Computed values

Crystal & Space group & System & Theory & Remark & Result & measured \\
\hline
Ge3Si5 & Amm2 & +3% biaxial strain in the (001) plane & DFT-r2SCAN & - & unit cell dimension a 4.022 Å; lattice constant b 8.036 Å; cell parameter along the c axis 10.78 Å; ρ_calc 3.414 g/cm3; average nearest-neighbour interatomic distance 2.407 Å; shortest Ge nearest-neighbour distance 2.418 Å & - \\
orthorhombic F6 Ni1 Sr2 & Cmce & - & PBE+U & - & unit cell dimension a 16.82 Å; lattice constant b 5.749 Å; cell parameter along the c axis 5.745 Å & - \\
orthorhombic ordered TaGa0.5Al0.5 & Pmmm & -2.25% (001) biaxial strain & DFT-PBEsol & - & unit cell dimension a 2.746 Å; lattice constant b 4.040 Å; cell parameter along the c axis 5.680 Å; ρ_calc 12.09 g/cm3; average nearest-neighbour interatomic distance 2.746 Å; shortest Al nearest-neighbour distance 2.746 Å & - \\
Sn4C3Ge & R3m & +1.6% biaxial strain in the (0001) plane & rev-vdW-DF2 & - & unit cell dimension a 3.781 Å; cell parameter along the c axis 37.63 Å; ρ_calc 6.240 g/cm3; average nearest-neighbour interatomic distance 2.258 Å; shortest Sn nearest-neighbour distance 2.203 Å; maximum first-shell Sn–neighbour separation r_max 2.282 Å & - \\
tetragonal Ba1 Hf2 O6 Sr1 & P4/mmm & - & DFT-PBEsol & - & unit cell dimension a 4.133 Å; cell parameter along the c axis 8.266 Å; ρ_calc 7.971 g/cm3; average nearest-neighbour interatomic distance 2.229 Å; shortest Sr nearest-neighbour distance 2.885 Å; maximum first-shell Sr–neighbour separation r_max 2.923 Å & - \\
monoclinic Cu2 In1 O4 Sc1 & C2/m & -0.75% uniaxial strain parallel to [001] & DFT-r2SCAN & - & unit cell dimension a 11.68 Å; lattice constant b 3.273 Å; cell parameter along the c axis 5.636 Å; ρ_calc 5.484 g/cm3; average nearest-neighbour interatomic distance 1.912 Å; shortest In nearest-neighbour distance 2.176 Å & - \\
GdAu3Al7 & R-3c & - & PBE+U & - & unit cell dimension a 8.114 Å; cell parameter along the c axis 21.16 Å & a = 8.038 Å (single crystal, 295 K, single-crystal X-ray diffraction) \\
emplectite CuBiS2 & - & - & DFT-PBEsol & - & unit cell dimension a 6.164 Å; lattice constant b 3.884 Å; cell parameter along the c axis 14.18 Å; ρ_calc 6.585 g/cm3; average nearest-neighbour interatomic distance 2.352 Å & a = 6.141, b = 3.919, c = 14.524 Å (powder X-ray diffraction with Si standard, on the paper's own axes), density 6.38 g/cm³ (emplectite, 298 K, specific gravity) \\
FeB & Pnma & -4.5% uniaxial strain along [100] & DFT-PBEsol & - & unit cell dimension a 5.077 Å; lattice constant b 3.055 Å; cell parameter along the c axis 3.949 Å; ρ_calc 7.228 g/cm3; average nearest-neighbour interatomic distance 1.965 Å; shortest Fe nearest-neighbour distance 2.082 Å & FeB (Pnma): a = 5.51, b = 2.95, c = 4.06 Å (powder, room-temperature XRD, on the paper's own axes); unstrained FeB (Pnma): density 6.75 g/cm³ \\
tetragonal Ag2 Na1 S4 Sb1 & I-42m & pressure: 2 GPa & DFT-PBE & - & unit cell dimension a 6.185 Å; cell parameter along the c axis 10.36 Å; ρ_calc 4.097 g/cm3; average nearest-neighbour interatomic distance 2.462 Å; shortest Ag nearest-neighbour distance 2.524 Å; maximum first-shell Ag–neighbour separation r_max 2.524 Å & - \\
orthorhombic Fe1 Rb2 Sb4 Zn4 & Cmcm & - & DFT-PBE & - & unit cell dimension a 12.76 Å; lattice constant b 7.289 Å; cell parameter along the c axis 12.67 Å & - \\
monoclinic Br4 Cl2 La1 Sc1 & Pm & -0.75% uniaxial strain parallel to [001] & DFT-r2SCAN & doubtful: the cell may not be fully relaxed & unit cell dimension a 8.237 Å; lattice constant b 3.812 Å; cell parameter along the c axis 8.679 Å; ρ_calc 3.841 g/cm3; average nearest-neighbour interatomic distance 2.799 Å; shortest La nearest-neighbour distance 2.807 Å & - \\
trigonal Cd1 Mg2 O6 Zn3 & P3m1 & -1.2% (11-20) biaxial strain & DFT-PBEsol & - & unit cell dimension a 3.031 Å; cell parameter along the c axis 14.85 Å; ρ_calc 6.297 g/cm3; average nearest-neighbour interatomic distance 2.115 Å; shortest Mg nearest-neighbour distance 2.083 Å; maximum first-shell Mg–neighbour separation r_max 2.120 Å & - \\
tetragonal ordered Ge0.25Si0.75O2 & P-4 & +1.5% (001) biaxial strain & DFT-r2SCAN & - & unit cell dimension a 5.014 Å; cell parameter along the c axis 7.371 Å; ρ_calc 2.552 g/cm3; average nearest-neighbour interatomic distance 1.627 Å; shortest O nearest-neighbour distance 1.618 Å; maximum first-shell O–neighbour separation r_max 1.731 Å & - \\
rhombohedral Ag1 Au1 & R-3m & - & DFT-PBE & - & unit cell dimension a 2.930 Å; cell parameter along the c axis 14.49 Å; ρ_calc 14.10 g/cm3; average nearest-neighbour interatomic distance 2.930 Å; shortest Au–X distance (X any atom) 2.930 Å & - \\
tetragonal Ca1 Fe1 Mn1 P2 & I-4m2 & -2% (001) biaxial strain & DFT-PBEsol & - & unit cell dimension a 3.746 Å; cell parameter along the c axis 9.874 Å; ρ_calc 5.099 g/cm3; average nearest-neighbour interatomic distance 2.337 Å; shortest P nearest-neighbour distance 2.177 Å; maximum first-shell P–neighbour separation r_max 2.177 Å & - \\